NdFe4Ga8 in I4/mmm; DFT (PBE); formation energy -0.27 eV per atom
SrCdF$_{4}$ in P4/mmm; DFT (PBE); formation energy -3.04 eV per atom
lead zirconate titanate 50/50 in I4mm; DFT (PBEsol); formation energy -2.47 eV per atom
germanium disulphide in Pa$\bar{3}$; DFT (r2SCAN) (remark: doubtful: it includes the strain energy of another functional's geometry); formation energy 0.04 eV per atom [experiment: GeS2 (P21/c): formation enthalpy -125 kJ/mol (at 298 K, by fluorine bomb calorimetry)]
PtNi$_{3}$Ge$_{4}$ in Pm; DFT (PBE); formation energy -0.34 eV per atom
6H-SiC in P63mc; DFT (PBE); formation energy -0.27 eV per atom [experiment: formation enthalpy -65.2 kJ/mol (6H, 298 K)]
Ga$_{4}$NAsSb$_{2}$ in R3m; MACE-MPA-0 (machine-learned potential); formation energy 0.00 eV per atom
Ge$_{2}$Ni$_{2}$O$_{5}$ in P$\bar{3}$m1; DFT (LDA) (remark: doubtful: it includes the strain energy of another functional's geometry); formation energy -0.95 eV per atom